r²SCAN predicts that Mo2TaTi (No. 65) has a dimensionless electron–phonon coupling λel-ph of 0.821 and an electronic mean free path at T = 300 K of 3.776 nm.
HSE06 gives CaCd3La2 (No. 123) a density of states within about 0.2 eV of the Fermi energy of 0.743 states/eV per atom.
GGA-PBEsol gives Lu3TaO7 (C2221) a volume of 13 Å3/atom.
r²SCAN predicts that CGe2SiSn4 (No. 38) has a lowest optical phonon frequency at Γ (imaginary shown as negative) of 47.64 cm⁻¹.
GGA-PBEsol gives CdMgO4Zn2 (No. 111) (remark: doubtful) a low-frequency dielectric constant of 10.
HSE06 predicts that CdCsLiO2 (No. 12) has a volume of 17 Å3/atom.
rev-vdW-DF2 predicts that hexagonal GePd2 (No. 189) ((0001) biaxial strain, ε = -3%) has a density of states within about 0.2 eV of the Fermi energy of 0.229 states/eV per atom, an elastic strain energy of 9.906 meV per atom and an average of the two in-plane principal stresses (tension taken as positive) of -3.678 GPa.
r²SCAN gives CHf3N3Zr (No. 221) ((110) plane strained biaxially by +1.6%, remaining dimensions unchanged) a density of states within about 0.2 eV of the Fermi energy of 0.278 states/eV per atom, an elastic strain energy of 12.11 meV per atom and an average of the two in-plane principal stresses (tension taken as positive) of 9.757 GPa.
GGA-PBEsol gives Ag2AlInO4 (No. 164) (remark: without LO-TO splitting) a top zone-centre optical mode of 681 cm⁻¹.
HSE12s gives Ca2CoLa4Ni3 (No. 8) ((001) biaxial strain, ε = +1%) a density of states within about 0.2 eV of the Fermi energy of 0.742 states/eV per atom, an elastic strain energy of 1.397 meV per atom and an average of the two in-plane principal stresses (tension taken as positive) of 0.756 GPa.
WC gives O3SrTi (No. 167) a formation enthalpy of -3.4 eV/atom. Experiment gives O3SrTi (Pm-3m) a formation enthalpy of -1672.4 kJ/mol (298 K).
rVV10 gives CaGe2P2 (No. 12) a theoretical bandgap of 0.0 eV.
EAM (force field) gives PdPt3 (No. 139) ((001) biaxial strain, ε = -1.5%) a volume of 15 Å3/atom.
r²SCAN gives Ti4Pt4Pb3Si (Amm2) (on the lattice of Ti4Pt4Ge3Si) an average distance from each atom to its closest neighbor of 2.502 Å and an average distance from the Pb site to its 4 nearest neighbors of 2.621 Å.
GGA-PBEsol gives Ge2LaSn2 (No. 164) a density of states within about 0.2 eV of the Fermi energy of 0.582 states/eV per atom, a direction-averaged Drude plasma frequency of 4.927 eV, an intraband plasma energy for polarisation parallel to the basal plane of 5.204 eV, an intraband plasma frequency ωp (E ∥ c) of 4.320 eV, an orientation-averaged ρλ product of 13.54 10⁻¹⁶ Ω m² and a basal-plane ρλ of 11.90 10⁻¹⁶ Ω m².
r2SCAN+rVV10 gives CuHfRuSc (No. 216) a formation enthalpy of -0.5 eV/atom.
r2SCAN+D3(BJ) predicts that Zr3S2Se4 (P-3m1) (on the lattice of Pt3S2Se4) has a density of states within about 0.2 eV of the Fermi energy of 0.143 states/eV per atom.
r2SCAN+rVV10 gives r-BN (+2% [11-20] uniaxial strain, lateral dimensions fixed) an elastic strain energy of 9.659 meV per atom and a stress along the uniaxial loading direction (positive for tension) of 17.76 GPa.
r²SCAN gives K5RbOTe2 (I4mm) a calculated density of 2.952 g/cc, an average distance from each atom to its closest neighbor of 2.796 Å, a lattice parameter a of 7.643 Å, a length of lattice vector c of 10.63 Å, a mean nearest-neighbor distance dNN(Rb) of 2.613 Å and a mean nearest-neighbor distance dNN(K) of 2.496 Å.
HSE06 predicts that AsRh2SiSr (No. 107) has a lowest optical phonon frequency at Γ (imaginary shown as negative) of 131.6 cm⁻¹.
SCAN+rVV10 predicts that AgCa2Rh2 (No. 12) has a density of states within about 0.4 eV of the Fermi energy of 0.641 states/eV per atom.
GGA-PBEsol predicts that HfMgN2 (No. 166) has a theoretical bandgap of 1.1 eV.
GGA-PBEsol gives AgMo4RuW2 (No. 47) (remark: without LO-TO splitting) a top zone-centre optical mode of 264 cm⁻¹.
LDA gives ScRhNi2 (P4/mmm) (on the lattice of ScRhPt2) a net spin moment of 0.2 μ_B/atom.
HSE06 predicts that Ca2AgZn (P4/mmm) (remark: doubtful) has an avg. Fermi velocity vF of 6.370 10⁵ m/s.
LDA predicts that Pb3Si5 (R3m) (remark: without LO-TO splitting) has a top zone-centre optical mode of 457 cm⁻¹.
SG4 gives BaRhIrSi2 (I-4m2) a volume of 19 Å3/atom.
r²SCAN predicts that N3Ta2Ti (No. 8) has a dimensionless electron–phonon coupling λel-ph of 0.435 and an electronic mean free path at T = 300 K of 3.650 nm.
r²SCAN predicts that Ag2La2N3O (No. 6) has a bulk modulus B0 of 92 GPa.
HSE06 gives AlAu2CdGaS8Zn3 (No. 1) a theoretical bandgap of 2.4 eV.
r²SCAN predicts that AlBaGaTe4 (No. 125) has an electron band mass of 0.29 m0.
r²SCAN gives half-Heusler LuNiSb (No. 216) (pressurized to 12 GPa) a volume of 18 Å3/atom. Measurements on LuNiSb (F-43m) at ambient pressure find a volume of 20.04 Å³/atom (diffraction).